Calculated properties

Mo3WS4Se4 (space group Pm), -1% (001) biaxial strain
functional: rev-vdW-DF2
remark: doubtful
CBM effective mass: 0.55 m₀

YErV2O8 (space group I-4), +1.5% biaxial strain in the (001) plane
functional: DFT (PBEsol)
a: 5.080 Å
lattice parameter c: 10.93 Å
mass per unit volume: 5.724 g cm⁻³
mean nearest-neighbour (NN) spacing: 1.833 Å
shortest Er nearest-neighbour distance: 2.338 Å
maximum first-shell bond length around erbium: 2.372 Å

Co3Pd (space group R-3m), -1.5% (0001) biaxial strain
functional: DFT (PBE)
a: 2.557 Å
lattice parameter c: 25.29 Å
mass per unit volume: 9.858 g cm⁻³
mean nearest-neighbour (NN) spacing: 2.489 Å
shortest Pd nearest-neighbour distance: 2.557 Å
maximum first-shell bond length around palladium: 2.681 Å

NiAs-type PtBi (space group P63/mmc)
functional: DFT (r2SCAN)
average DOS within approximately ±0.2 eV of the Fermi level: 0.441 states/eV per atom
average electron speed at the Fermi level: 9.319 10⁵ m/s

ordered Sb2S1.5Se1.5 (space group Pm), uniaxial strain ∥ [010]: +1%
functional: hybrid DFT (HSE06)
calculated lowest direct band-gap energy E_dir: 1.488 eV
expt.: Sb2S1.5Se1.5 (alloy, Pnma): band gap 1.33 eV (nanostructure, optical absorption)

NaAs (space group P2_12_12_1), external pressure of 1 GPa
functional: DFT (PBEsol)
CBM effective mass: 0.28 m₀

SnCs2GeBr3Cl3 (space group Pmmm)
functional: DFT (PBEsol)
formation energy per atom: -1.4 eV per atom

WSTe (space group P63mc)
functional: DFT (PBE)
remark: doubtful: it includes the strain energy of another functional's geometry
formation energy per atom: -0.3 eV per atom

ordered GeS0.5Se0.5 (space group R-3m)
functional: PET-OMat-S (machine-learned potential)
frequency of the lowest Γ-point optical mode (negative values denote imaginary frequencies): -116.7 1/cm

perovskite potassium zinc fluoride (space group Pm-3m), uniaxial strain ∥ [001]: +1%
functional: DFT (PBEsol)
CBM effective mass: 0.44 m₀

Pt2Pd (space group Immm), lattice fixed to that of PdNi2
functional: DFT (PBEsol)
mean nearest-neighbour (NN) spacing: 2.542 Å
average nearest-neighbor distance at the 12-coordinate Pt site: 2.564 Å

V3Rh (space group Pm-3n)
functional: optB86b-vdW
calculated E_gap: 0.0 eV
expt.: band gap 0 eV (A15, a metal, no gap)

Ti2ZrHfO8 (space group C2/m), +0.5% (100) biaxial strain
functional: DFT (r2SCAN)
cell volume per atom: 12 Å³ per atom

zinc metasilicate (space group Imm2), Imm2 before geometry optimization
functional: MACE-MPA-0 (machine-learned potential)
bulk elastic modulus: 194 GPa
expt.: ZnSiO3 (ilmenite): bulk modulus 216 GPa (K' assumed 4, static compression XRD)

CuAg2ClBr2 (space group P3m1)
functional: DFT (PBE)
a: 3.934 Å
lattice parameter c: 9.901 Å
mass per unit volume: 5.939 g cm⁻³
mean nearest-neighbour (NN) spacing: 2.766 Å

MgCaF4 (space group P4/mmm), +1% (100) biaxial strain
functional: DFT (PBE)
lattice parameter c: 5.370 Å
mass per unit volume: 3.163 g cm⁻³
mean nearest-neighbour (NN) spacing: 2.248 Å
shortest Mg nearest-neighbour distance: 2.220 Å
maximum first-shell bond length around magnesium: 2.248 Å
(100) out-of-plane strain: -0.944 %

Bi3Ga2In (space group I-4m2), ε_biax = +3% in the (001) plane, all other strains zero
functional: DFT (PBE)
remark: doubtful
strain energy per atom: 13.58 meV atom⁻¹

Sn5Cr3Er2 (space group C2/c)
functional: DFT (PBE)
formation energy per atom: -0.1 eV per atom

ZrTiInN (space group P-6m2), -2.25% biaxial strain in the (0001) plane
functional: MACE-MPA-0 (machine-learned potential)
strain energy per atom: 12.40 meV atom⁻¹
mean biaxial stress (tension positive): -5.783 GPa

BN (space group Fmm2), -2.4% uniaxial strain along [100]
functional: GFN1-xTB (tight binding)
frequency of the lowest Γ-point optical mode (negative values denote imaginary frequencies): 624.4 1/cm

NiCo2Fe (space group Pmmm)
functional: DFT (PBE)
remark: doubtful: it includes the strain energy of another functional's geometry
formation energy per atom: 0.0 eV per atom

Ga3N2As (space group I-4m2), -4.5% (100) biaxial strain
functional: LDA (VWN)
average DOS within approximately ±0.2 eV of the Fermi level: 0.128 states/eV per atom

chromium sulfide bromide (space group Pmmn), ferromagnetic
functional: DFT (r2SCAN)
calculated E_gap: 0.6 eV
expt.: CrSBr (Pmmn): optical gap 1.34 eV (295 K, exciton resonance from polarised reflectance)

Ta3SbO10 (space group Pmm2), uniaxial strain ∥ [001]: -1.2%
functional: DFT (PBEsol)
cell volume per atom: 14 Å³ per atom

VTaTe8 (space group P422), +3.6% (110) biaxial strain
functional: DFT (PBE)
magnetic moment: 0.1 μ_B/atom

Al3PAs2 (space group I-4m2)
functional: PET-OMat-S (machine-learned potential)
formation energy per atom: -0.5 eV per atom

fluorite-type PtAl2 (space group Fm-3m)
functional: DFT (PBEsol)
cell volume per atom: 17 Å³ per atom
expt.: volume 17.20 Å³/atom (diffraction)

AlIn2PAs2 (space group P3m1)
functional: DFT (PBEsol)
mh* (harmonic average over directions): 0.105 m₀

HgMg5Se2Te4 (space group P3m1)
functional: hybrid DFT (HSE06)
calculated E_gap: 1.4 eV

cesium fluoride (space group Fm-3m), lattice fixed to that of TlF
functional: hybrid DFT (HSE06)
calculated lowest direct band-gap energy E_dir: 6.889 eV

Ru2SrBaO6 (space group Imm2)
functional: WC
average DOS within approximately ±0.2 eV of the Fermi level: 0.573 states/eV per atom
spin polarization near EF: -2.23 %
max. atomic spin moment ms: 0.996 μB

Ba2IrMnO6 (space group I4/mmm)
functional: PBE+U
cell volume per atom: 14 Å³ per atom